DFT results

Formula	Symmetry	Case	Theory	Remark	Result	lab value
UAuSi	P6̄m2, no. 187	-	DFT (PBE)	-	maximum local moment m_max 2.22 μB; saturation magnetic polarisation Js 0.00 T; spin polarization ratio at the Fermi energy (absolute value) 0.0 %; energy of the lowest non-ferromagnetic order relative to the ferromagnetic state -44 meV per magnetic atom	-
ScOs2Sb	Fm-3m	-	r2SCAN+rVV10	-	enthalpy of formation -0.2 eV per atom	-
CsTlIn₂Te₄	I422, no. 97	-	r2SCAN+rVV10	-	enthalpy of formation -0.7 eV per atom	-
PbGeTeO6	P312	-	hybrid DFT (HSE06)	-	volume 14 Å^3/atom	-
Ba₂TmBiO₆	C2/m, no. 12	-	DFT (PBE)	-	volume 16 Å^3/atom	-
CaCd₂P₂	P3̄m1, no. 164	-	r2SCAN+rVV10	-	enthalpy of formation -0.7 eV per atom	-
NiGeP2	P-1	-	DFT (PBE)	-	ρ_calc 5.02 g/cm^3; E_coh 4.11 eV per atom; density of states at the Fermi level 0.30 per eV per atom	-
hafnium(IV) selenide	P6₃22, no. 182	no spin	DFT (PBE)	-	enthalpy of formation -1.1 eV per atom	-
silver indium diselenide	Ibam, no. 72	-	r2SCAN+rVV10	-	enthalpy of formation -0.4 eV per atom	AgInSe2 (I-42d): formation enthalpy -241.8 kJ/mol
LiSc(CO₃)₂	R3̄, no. 148	-	DFT (r2SCAN)	-	bulk elastic modulus 69 GPa	-
Sm2Pt2Cd	P4/mbm	-	DFT (PBE)	4f moments left out	magnetic moment 0.0 μB/atom	-
Ag₂ReO₄	P3m1, no. 156	-	DFT (PBEsol)	-	magnetic moment 0.0 μB/atom	-
Cs₂SiH₂Br₄	I4/mmm, no. 139	-	r2SCAN+rVV10	-	theoretical Eg 3.9 eV	-
MgFeO₂(OH)	P3m1, no. 156	-	r2SCAN+rVV10	-	ρ_calc 3.41 g/cm^3; E_coh 4.90 eV per atom	-
Y₂Co₃Al	P6₃/mmc, no. 194	-	DFT (r2SCAN)	-	maximum local moment m_max 1.73 μB; saturation magnetic polarisation Js 0.46 T; spin polarization ratio at the Fermi energy (absolute value) 56 %; energy of the lowest non-ferromagnetic order relative to the ferromagnetic state 5 meV per magnetic atom	-
CsCO₂F	Cm, no. 8	-	PBE0	-	enthalpy of formation -1.9 eV per atom	-
MgInAlTe₄	I4̄, no. 82	-	HSEsol	-	theoretical Eg 2.2 eV	-
Zn₂NCl	Pna2₁, no. 33	-	hybrid DFT (HSE06)	-	theoretical Eg 3.5 eV	band gap 3.21 eV
β-molybdenum(IV) telluride	-	-	r2SCAN+rVV10	-	enthalpy of formation -0.3 eV per atom	formation enthalpy -84 kJ/mol (powder, 298.15 K, quoted from O'Hare and Hope)
uranium digermanide	Cmmm, no. 65	-	DFT (r2SCAN)	-	negative of the reaction energy with ice 2.74 eV per molecule	-
Ba₃Am₂O₅Te	Pmmm, no. 47	-	DFT (r2SCAN)	-	volume 22 Å^3/atom	-
double perovskite Ba₂MgMoO₆	-	-	r2SCAN+U	-	magnetic moment 0.0 μB/atom	-
manganese tetraboride	P2₁/c, no. 14	no spin	DFT (r2SCAN)	-	bulk elastic modulus 285 GPa	MnB4 (monoclinic, Peierls-distorted, P21/c): bulk modulus 254 GPa (synchrotron powder X-ray diffraction in diamond anvil cell)
PtSi₂P₂	P2₁/c, no. 14	-	HSEsol	-	enthalpy of formation -0.5 eV per atom	-
grattarolaite (Fe3O3(PO4))	R3m	-	DFT (r2SCAN)	-	maximum local moment m_max 3.71 μB; saturation magnetic polarisation Js 0.00 T; energy of the lowest non-ferromagnetic order relative to the ferromagnetic state -247 meV per magnetic atom	ordered moment 4.3 μB (rhombohedral, non-centrosymmetric, powder, for Fe)
barium chromate(V)	C2, no. 5	-	r2SCAN+U+rVV10	-	theoretical Eg 0.5 eV	-
ZnMn4S5	R3m	-	r2SCAN+rVV10	-	magnetic moment 0.0 μB/atom	-
LaVO4	I41/a	no spin	DFT (r2SCAN)	-	shear modulus G 48 GPa; elastic modulus (E) 129 GPa	-
Li₇Ag₅Se₆	C2, no. 5	-	DFT (r2SCAN)	-	ρ_calc 5.02 g/cm^3; signed distance to the hull of all other phases (positive above) 18 meV atom⁻¹; E_coh 3.12 eV per atom	-
CaSnN₂	I4̄2d, no. 122	-	DFT (r2SCAN)	-	enthalpy of formation -0.6 eV per atom	-
C14 MgIr₂	-	-	DFT (PBE)	-	enthalpy of formation -0.3 eV per atom	-
bismoclite (bismuthyl chloride)	-	-	hybrid DFT (HSE06)	-	theoretical direct gap Eg^dir 4.07 eV	smallest direct gap 3.5 eV (298 K, optical absorption)